Calculated properties

crystal & space group & case & theory & remark & highest-frequency Γ mode without LO–TO splitting [cm-1] & experiment \\
\hline
ordered In0.5Ga0.5P & No. 31 & -0.75% biaxial strain in the (001) plane & DFT (r2SCAN) & without LO-TO splitting & 373 & unstrained In0.5Ga0.5P (alloy, F-43m): highest zone-centre phonon 372 cm⁻¹ (infrared transmission) \\
Al2AsP & P-4m2 & +3% uniaxial strain along [001] & DFT (LDA) & without LO-TO splitting & 412 & - \\
ordered Mg0.5Zn0.5O & No. 26 & -0.8% uniaxial strain along [100] & rigid-ion Morse (force field) & without LO-TO splitting & 644 & - \\
SnGeSi2O8 & No. 10 & - & DFT-PBE & without LO-TO splitting & 862 & - \\
InAlP2 & P-4m2 & -1% uniaxial strain along [110] & DFT-PBE & without LO-TO splitting & 403 & - \\
Ni2TlAl & No. 123 & - & DFT (LDA) & without LO-TO splitting & 251 & - \\
ordered Ge0.25Si0.75 & No. 156 & +1.6% uniaxial strain along [0001], other dimensions held & GFN1-xTB (tight binding) & without LO-TO splitting & 435 & Ge0.25Si0.75 (diamond-type random alloy, Fd-3m): highest zone-centre phonon 502 cm⁻¹ (film, 300 K, Raman scattering) \\
Ni3Al & No. 225 & - & DFT-PBEsol & without LO-TO splitting & 334 & - \\
GaAlNP & P3m1 & -2% biaxial strain in the (10-10) plane & PET-OMAD-S (machine-learned potential) & without LO-TO splitting & 684 & - \\
Cd2NF & P-3m1 & - & PET-MAD-S 1.6 (machine-learned potential) & without LO-TO splitting & 452 & - \\
cubic perovskite RbCdCl3 & - & on the lattice of CsCdCl3 & PET-OMAD-S (machine-learned potential) & without LO-TO splitting & 235 & - \\
Ba3Ti2NbO9 & No. 65 & - & MACE-MPA-0 (machine-learned potential) & without LO-TO splitting & 513 & - \\
C & No. 227 & - & GFN1-xTB (tight binding) & without LO-TO splitting & 1320 & highest zone-centre phonon 1332 cm⁻¹ (diamond, single crystal, Raman) \\
W2Mo2Ru3Rh & No. 6 & - & PET-OMat-S (machine-learned potential) & without LO-TO splitting & 225 & - \\
FePtPd2Ni4 & No. 99 & - & EAM (force field) & without LO-TO splitting & 283 & - \\
NiCoZnSi & No. 216 & at 6 GPa & PET-OMat-S (machine-learned potential) & without LO-TO splitting & 302 & - \\